intermetallic Li3CeBi2 in #164, biaxial ε_∥ = -1.5%, (10-10) plane
functional: HISS
calculated VBM–CBM gap: 0.29 eV

2H-TaS2 in #194, biaxial ε_∥ = -3%, (0001) plane
functional: DFT-LDA
calculated VBM–CBM gap: 0.00 eV

spinel MgSc2Se4 in #227
functional: HSE06 hybrid DFT
calculated VBM–CBM gap: 2.04 eV
expt.: band gap = 2.3 eV (powder, optical absorption)

TiMoSi2 in C2/m
functional: HSE06 hybrid DFT
calculated VBM–CBM gap: 0.00 eV

strontium yttrium fluoride SrYF5 in #2
functional: HSE06 hybrid DFT
calculated VBM–CBM gap: 7.84 eV

HfIn2Sn in I-4m2
functional: HISS
calculated VBM–CBM gap: 0.00 eV

RbKTeSe in P3m1
functional: DFT-LDA
remark: doubtful: the gap is so narrow that the bands may be crossed or inverted
calculated VBM–CBM gap: 0.12 eV

Be2Mg2SeTe3 in #115, fixed Be2Mg2STe3 cell
functional: DD-RSH-CAM
calculated VBM–CBM gap: 3.13 eV

L12 FePt3 in Pm-3m, -1.6% biaxial strain in the (001) plane
functional: HSE06 hybrid DFT
remark: not the ground state
calculated VBM–CBM gap: 0.00 eV

intermetallic SrScZn2Ga2 in #164, fixed SrYZn2Ga2 cell
functional: HSE06 hybrid DFT
calculated VBM–CBM gap: 0.00 eV

In in #139, biaxial ε_∥ = +3%, (100) plane
functional: HISS
calculated VBM–CBM gap: 0.00 eV
expt.: unstrained In (I4/mmm): band gap = 0 eV (a metal, no gap)

Be4S3O in P-43m
functional: HSE06 hybrid DFT
calculated VBM–CBM gap: 3.51 eV